According to HSE06 hybrid DFT, CsBeP (P4/nmm) has a theoretical E_gap of 1.06 eV. According to r2SCAN meta-GGA, GaNbO4 (P2/c) has a ρ of 5.915 g/cc, a ⟨d_NN⟩ of 1.917 Å, an a-axis lattice constant of 4.612 Å, a lattice parameter b of 5.575 Å, a c of 4.950 Å and a cell angle beta (conventional cell) of 90.89 degrees. According to OFR2, TiRhGa (P63/mmc) has a heat of formation of -0.74 eV atom⁻¹. According to PET-MAD-S 1.6+D3(BJ) (machine-learned potential), Cu2BeSiS3Se (Cm, #8) has a shear modulus (VRH average) of 41.19 GPa, an E_Hill of 107.0 GPa, a polycrystalline Poisson's ratio ν (Hill average) of 0.299, a longitudinal sound velocity v_l (polycrystalline) of 5.884 km s⁻¹, a polycrystalline transverse sound velocity of 3.151 km s⁻¹ and a Debye temperature from elastic wave velocities of 407.6 K. At the r2SCAN+rVV10 level, MgLuScIn (F-43m, #216) (keeping the MgLaScIn lattice) shows a density of states N(E) averaged over approximately E_F ± 0.2 eV of 0.769 states/eV per atom and a ⟨v_F⟩ of 3.525 10⁵ m/s. According to PET-MAD-S 1.6 (machine-learned potential), ε-TaN (P-62m, #189) (remark: without LO-TO splitting) has a highest phonon wavenumber at q = 0 (without LO–TO splitting) of 718 cm-1. According to HISS+SOC, La2GaAl2Ge (P-6m2, #187) ((0001)-plane biaxial strain: +0.5%) has a cell volume per atom of 24.0 Å3/atom. According to DFT-LDA, CaSnTe2 (P4/mmm, #123) has a m_e* of 0.11 m_0. According to DFT-LDA, GaIn2P3 (Imm2, #44) has a cell volume per atom of 23.1 Å3/atom. At the evGW0@r2SCAN level, LiNCO (Cmcm, #63) shows a theoretical direct gap E_g,dir of 8.519 eV. At the DFT (PBEsol) level, NiPtGe (F-43m) (on the lattice of PdPtGe) shows a total magnetic moment per atom of 0.00 μB per atom. At the PBEsol0 level, ottemannite (Sn2S3) (Pnma) (+1.5% uniaxial strain along [010]) shows a theoretical E_gap of 1.89 eV. In the lab, unstrained Sn2S3 (Pnma) shows a band gap of 1.1 eV (single crystal, XPS and inverse photoemission). According to OFR2, Sr2CaO3 (P-3m1) has a cell volume per atom of 15.8 Å3/atom. At the r2SCAN meta-GGA level, Na2LiRhCl6 (R3, #146) (+0.8% strain applied along the [0001] axis) shows a lowest optical phonon frequency at Γ (imaginary shown as negative) of 67.16 cm-1, a relative permittivity ε_r (electronic contribution, averaged over directions) of 2.933, a polarization-averaged long-wavelength refractive index of 1.712 and a birefringence Δn (n_e − n_o) of -0.121. At the CHGNet 0.3.0 (machine-learned potential) level, CeFeGe3 (I4mm, #107) (-1% strain applied along the [001] axis) shows an E_strain of 0.274 meV per atom and a uniaxial stress (tension positive) of -0.458 GPa. According to PET-MAD-S 1.6 (machine-learned potential), InAlN2 (P3m1, #156) (+0.5% strain applied along the [0001] axis) has an E_strain of 0.327 meV per atom and a uniaxial stress (tension positive) of 1.584 GPa. At the r2SCAN+D3(BJ) level, SnPt3Se8 (C2/m) shows an a-axis lattice constant of 23.15 Å, a lattice parameter b of 3.746 Å, a c of 6.482 Å, a ρ of 8.208 g/cc, a ⟨d_NN⟩ of 2.531 Å and a cell angle beta (conventional cell) of 106.0 degrees. According to DD-r2SCANH, YLiSSe (Cmm2) has a theoretical direct gap E_g,dir of 3.419 eV. According to DFT (PBEsol), BaAu2SnSe4 (I222) has a lowest optical phonon frequency at Γ (imaginary shown as negative) of 25.48 cm-1. According to PET-OMAD-S (machine-learned potential), B2 RuAl (Pm-3m, #221) (-3.6% [001] uniaxial strain, lateral dimensions fixed) has an E_strain of 17.38 meV per atom and a uniaxial stress (tension positive) of -12.40 GPa. At the r2SCAN meta-GGA level, ZrNi6Al (P4/mmm, #123) ((110)-plane biaxial strain: -3%) (remark: without LO-TO splitting) shows a highest phonon wavenumber at q = 0 (without LO–TO splitting) of 365 cm-1. According to HSE06 hybrid DFT, LuCo2Ge2 (I4/mmm, #139) (-1.5% strain applied along the [001] axis) has a lowest optical phonon frequency at Γ (imaginary shown as negative) of 112.4 cm-1. At the EAM (force field) level, Ti3MoCuNi (I4/mmm, #139) ((110)-plane biaxial strain: -1%) shows a cell volume per atom of 15.1 Å3/atom. At the DFT (PBEsol) level, HfTiS4 (Imma, #74) shows a compression modulus of 49 GPa.